Calculated properties

We ran HSE06@PBE on GeLi8O8Si (Amm2) (+0.8% strain applied along the [010] axis) and found that its calculated smallest direct gap is 6.441 eV.

We ran r2SCAN+rVV10 on Na2NbO6Ta (P4/mmm) and found that its calculated smallest direct gap is 2.476 eV.

When cuprite (dicopper oxide) is calculated with HSE06+D3(BJ), the calculated smallest direct gap is 2.046 eV. When Cu2O (Pn-3m) is measured, the band gap is 2.1 eV (298 K).

When BiSbSe3 (Cm) is calculated with HSE06 (remark: doubtful: the step to a band edge, which was taken from another method's bands, may not hold here), the calculated smallest direct gap is 0.644 eV.

When ordered Ge0.5Sn2.5N4 (F-43m) (-3% strain applied along the [001] axis) is calculated with r²SCAN, the calculated smallest direct gap is 0.867 eV.

We ran PBE0@PBE on CdMgS4Zn2 (P3m1) (ε = +1.5% along [11-20], all other strain components zero) and found that its calculated smallest direct gap is 3.259 eV.

When BGaN2 (P3m1) is calculated with GW (G0W0 from PBE), the calculated smallest direct gap is 4.774 eV.

We ran PBE0@PBE on Nb2O9Rb3Ta (Cm) and found that its calculated smallest direct gap is 5.170 eV.

When Cu3In2ScO6 (P-3m1) is calculated with HSEsol, the calculated smallest direct gap is 2.734 eV.

When GeHfO8Ti2 (P422) (pressurized to 20 GPa) is calculated with PBE, the calculated smallest direct gap is 0.798 eV.

When GeO8Si2Sn (Pmmm) (ε = +2.4% along [010], all other strain components zero) is calculated with HSE06@PBE, the calculated smallest direct gap is 4.032 eV.

When S4SnTi (P3m1) (at the lattice parameters of ZrSnS4) is calculated with GW (G0W0 from PBE), the calculated smallest direct gap is 1.710 eV.

When BaO6SnTi2 (Amm2) is calculated with PBE, the calculated smallest direct gap is 1.990 eV.

When GeN4SiSn (Cm) ((001) biaxial strain, ε = +1%) is calculated with WC, the calculated smallest direct gap is 1.012 eV.

We ran LDA on SnSi3O8 (C2/m) and found that its calculated smallest direct gap is 3.593 eV.

We ran PBEsol on CdGeH2O4 (Pm) ((001) biaxial strain, ε = +1%) and found that its calculated smallest direct gap is 1.382 eV.

When AlBN2 (P3m1) is calculated with PBE, the calculated smallest direct gap is 4.869 eV.

When wurtzite cadmium(II) sulfide (P6_3mc) (-2.4% strain applied along the [11-20] axis) is calculated with GW (G0W0 from PBEsol), the calculated smallest direct gap is 1.910 eV. In the lab, unstrained CdS (wurtzite, P63mc) shows a band gap of 2.5 eV (bulk).

When cubic PbTiO3 (Pm-3m) is calculated with r²SCAN, the calculated smallest direct gap is 1.942 eV.

When GeSe6SiSn (P2) ((100) biaxial strain, ε = -0.8%) is calculated with HSE06@PBE, the calculated smallest direct gap is 1.058 eV.

We ran HSE06@PBE on AlGa5P6 (Cm) and found that its calculated smallest direct gap is 2.432 eV.

When O8SiSn2Ti (I-4m2) is calculated with PBEsol, the calculated smallest direct gap is 2.160 eV.

We ran LDA on K2TiCl6 (Fm-3m) (on the lattice of Rb2TiCl6) and found that its calculated smallest direct gap is 1.956 eV.

When H2KO3PS (Cm) ((100) biaxial strain, ε = +3%) is calculated with PBE, the calculated smallest direct gap is 4.682 eV.

When ordered Sn0.2Si0.8C (R3m) is calculated with LDA, the calculated smallest direct gap is 2.551 eV.

When ordered Sc0.5Al0.5N (P3m1) is calculated with HSEsol, the calculated smallest direct gap is 4.426 eV.

When ordered Mg0.125Zn0.875O (R3m) is calculated with LDA, the calculated smallest direct gap is 0.670 eV.

We ran B3LYP on hafnium orthosilicate (F-43m) and found that its calculated smallest direct gap is 6.616 eV.

We ran HSEsol on In3N8Sc2Y3 (Cm) and found that its calculated smallest direct gap is 2.212 eV.

We ran LDA on tetragonal LaOF (P4/nmm) and found that its calculated smallest direct gap is 4.500 eV.

We ran PBEsol on CuInSSe (Pmm2) (remark: doubtful: the gap is so narrow that the bands may be crossed or inverted) and found that its calculated smallest direct gap is 0.032 eV. Experimentally, CuInSSe (alloy, I-42d) has a band gap of 1.2 eV.

We ran GW (G0W0 from PBE) on Ca2AlTaO6 (P4/mmm) and found that its calculated smallest direct gap is 4.034 eV.